Calculated properties

r²SCAN run on Li11Pt5 [Pm-3m] finished: magnetic moment = 0.00 Bohr magnetons per atom
PBE+U run on FeVO4 [Cmcm] finished: magnetic moment = 0.00 Bohr magnetons per atom
r2SCAN+rVV10 run on rhombohedral LaI₉ [R3̄c] finished: magnetic moment = 0.00 Bohr magnetons per atom
r²SCAN run on orthorhombic VCoPt [Imm2] finished: magnetic moment = 0.00 Bohr magnetons per atom
r2SCAN+rVV10 run on monoclinic UO₂(OH)₂·H₂O [C2/c] finished: magnetic moment = 0.00 Bohr magnetons per atom
r2SCAN+D4 run on (SF3)(AsF6) [P63] finished: magnetic moment = 0.00 Bohr magnetons per atom
r²SCAN run on monoclinic PtTa₂S₆ [C2/m] finished: magnetic moment = 0.00 Bohr magnetons per atom
r²SCAN run on cubic Ra₂GaPaO₆ [Fm3̄m] finished: magnetic moment = 0.00 Bohr magnetons per atom
r2SCAN+rVV10 run on orthorhombic copper dichloride [Pnnm] (remark: the magnetic order is undecided) finished: magnetic moment = 0.00 Bohr magnetons per atom
r2SCAN+rVV10 run on NiGeI [P4/nmm] finished: magnetic moment = 0.00 Bohr magnetons per atom
r²SCAN run on TmAgSi [P-62m] (remark: 4f moments left out) finished: magnetic moment = 0.00 Bohr magnetons per atom
r²SCAN run on monoclinic RuSi₄P₄ [Cc] finished: magnetic moment = 0.00 Bohr magnetons per atom
r²SCAN run on rhombohedral TlGdSe₂ [R3̄m] finished: magnetic moment = 0.00 Bohr magnetons per atom
r2SCAN+D3 run on rhombohedral Cd₅Te₃Se₂ [R3m] finished: magnetic moment = 0.00 Bohr magnetons per atom
HSE06 run on Li2CO3 [Cm] finished: magnetic moment = 0.00 Bohr magnetons per atom
PBE run on orthorhombic MgNiAl₂ [Cmcm] finished: magnetic moment = 0.00 Bohr magnetons per atom
r²SCAN run on tetragonal Ti₂MnRh₅B₂ [P4/mbm] (remark: the magnetic order is undecided) finished: magnetic moment = 0.44 Bohr magnetons per atom
PBE run on CsCl-type ScRu finished: magnetic moment = 0.00 Bohr magnetons per atom
r²SCAN run on rhombohedral IrCu₃H₆ [R3̄m] finished: magnetic moment = 0.00 Bohr magnetons per atom
r²SCAN run on orthorhombic Ce₃Pt₂Sn₃ [Cmcm] finished: magnetic moment = 0.00 Bohr magnetons per atom
PBE run on orthorhombic Tl₂TiO₃ [Cmcm] finished: magnetic moment = 0.00 Bohr magnetons per atom
PBE run on tetragonal CePd₂As₂ [P4/nmm] finished: magnetic moment = 0.00 Bohr magnetons per atom [measured: CePd2As2 (tetragonal ThCr2Si2-type, I4/mmm): saturation moment per atom 0.4 μB (single crystal, in a saturating field, 2 K, isothermal magnetisation)]
r2SCAN+rVV10 run on orthorhombic RbYbI₃ [Pnma] finished: magnetic moment = 0.00 Bohr magnetons per atom
r2SCAN+rVV10 run on monoclinic RbFe₂Br₇ [C2] finished: magnetic moment = 0.00 Bohr magnetons per atom
r²SCAN run on Y3PbB [Pm-3m] finished: magnetic moment = 0.00 Bohr magnetons per atom
r²SCAN run on Ba3Ta6Si4O26 [P-62m] finished: magnetic moment = 0.00 Bohr magnetons per atom
r²SCAN run on hexagonal Ru₂OsCu [P6̄m2] finished: magnetic moment = 0.00 Bohr magnetons per atom
r²SCAN run on Cs2LiYSb2 [P-4m2] finished: magnetic moment = 0.00 Bohr magnetons per atom
r²SCAN run on wurtzite-stannite Cu₂HgSiS₄ finished: magnetic moment = 0.00 Bohr magnetons per atom
r2SCAN+rVV10 run on orthorhombic Rb₂NaGaP₂ [Ibam] finished: magnetic moment = 0.00 Bohr magnetons per atom
r2SCAN+rVV10 run on cubic magnesium fluorozirconate finished: magnetic moment = 0.00 Bohr magnetons per atom
PBE run on inverse spinel dicobalt titanate [Imma] finished: magnetic moment = 0.03 Bohr magnetons per atom